{"formula": "monoclinic Li3Sc(BO3)2", "sg": "P21/c", "xc": "r²SCAN", "calculated smallest valence-to-conduction band separation at the same k-point [eV]": 5.31}
{"formula": "cubic cesium tantalate", "xc": "r2SCANh", "calculated smallest valence-to-conduction band separation at the same k-point [eV]": 2.99, "density [g/cm³]": 8.72}
{"formula": "trigonal Sr5Ta4O15", "sg": "P-3c1", "experiment": "Sr5Ta4O15 (P-3m1): band gap = 4.75 eV (powder); Sr5Ta4O15 (hexagonal, P-3m1): band gap = 4.75 eV (powder)", "xc": "HSE", "calculated smallest valence-to-conduction band separation at the same k-point [eV]": 5.05, "calculated band gap in the presence of spin-orbit coupling [eV]": 4.92, "density [g/cm³]": 7.27, "energy relative to competing phases [meV per atom]": -1}
{"formula": "orthorhombic lead hydroxide", "sg": "Fdd2", "xc": "HSE", "calculated smallest valence-to-conduction band separation at the same k-point [eV]": 4.70}